{"compound": "monoclinic CuAlSb₄O₁₂", "space_group": "#10", "method": "r²SCAN", "net magnetic moment μ [μ_B/atom]": 0.01}
{"compound": "orthorhombic AgCo₂Ni", "space_group": "#25", "system": "keeping the RhCo₂Ni lattice", "method": "PBEsol", "net magnetic moment μ [μ_B/atom]": 1.02}
{"compound": "tetragonal KFe₂BiAs", "space_group": "#107", "system": "under biaxial strain of +1.5% in the (100) plane", "method": "PBEsol", "net magnetic moment μ [μ_B/atom]": 0.74}
{"compound": "tetragonal Ru₂PtNi", "space_group": "#123", "system": "keeping the Fe₂PtNi lattice", "method": "PBEsol", "net magnetic moment μ [μ_B/atom]": 0.00}
{"compound": "rhombohedral EuPbTe₂", "space_group": "#166", "system": "-0.8% axial strain in the [0001] direction", "method": "PBE", "net magnetic moment μ [μ_B/atom]": 1.75}
{"compound": "tetragonal ordered MnSe₀.₅Te₀.₅", "space_group": "#115", "method": "PW91", "remark": "not the ground state", "net magnetic moment μ [μ_B/atom]": 2.42}
{"compound": "trigonal VSnS₄", "space_group": "#164", "system": "+1% axial strain in the [11̄00] direction", "method": "rev-vdW-DF2", "net magnetic moment μ [μ_B/atom]": 0.17}
{"compound": "B2 CoFe", "space_group": "Pm-3m", "method": "PBE", "net magnetic moment μ [μ_B/atom]": 2.27, "experimental value": "saturation moment per atom = 2.42 μB (magnetization)"}